Calculated properties

WC predicts that the Ni-Cu compound NiCu₄ [R-3m] has a N(E) within ~0.2 eV of E_F of 0.471 states/eV per atom.

PBEsol predicts that BaIr₂B₂ (barium iridium boride) [I4/mmm] has a volume of 17 Å3/atom.

GFN1-xTB (tight binding) gives Ga₄PAs₃ [Amm2] (+1.5% (001) biaxial strain) (remark: without LO-TO splitting) a maximum zone-center phonon frequency (no LO-TO splitting) of 285 cm-1.

LDA gives Y5Sb3 [P63/mcm] (+2% uniaxial strain along [1-100], other dimensions held) a N(E) within ~0.4 eV of E_F of 0.783 states/eV per atom.

LAK gives KNaTa2O6 [P4/mmm] a calculated band gap E_g of 2.8 eV.

revTPSS predicts that B1 hafnium(III) nitride has a N(E) within ~0.2 eV of E_F of 0.300 states/eV per atom and an average v_F of 10.99 10⁵ m/s.

rev-vdW-DF2 predicts that WReS₄ (tungsten rhenium sulfide) [P-6m2] (pressurized to 1.5 GPa) has a N(E) within ~0.2 eV of E_F of 0.584 states/eV per atom and a largest single-site spin moment (m_max) of 0.000 μ_B.

PBE+U gives Gd3Ge2Si3 [P-62c] a lattice parameter along the a axis of 6.746 angstrom and a lattice parameter c of 8.566 angstrom.

When unstrained Cs2PtCl6 (Fm-3m) is measured, the optical gap is 2.16 eV (powder). HSE06@PBE gives vacancy-ordered double perovskite caesium hexachloroplatinate (+0.5% uniaxial deformation along [111]) a calculated band gap E_g of 3.4 eV.

LDA gives ScB3N4 [Pmm2] a N(E) within ~0.2 eV of E_F of 0.150 states/eV per atom.

PW91 predicts that a 2D slab of TaSnS₃Se (ε_biax = +2% in plane) (remark: doubtful) has a vacuum work function of 5.6 eV.

PBE gives Mg6Cu16Si7-type Ta₆Ni₁₆Ge₇ a formation energy from the elements of -0.4 eV atom⁻¹.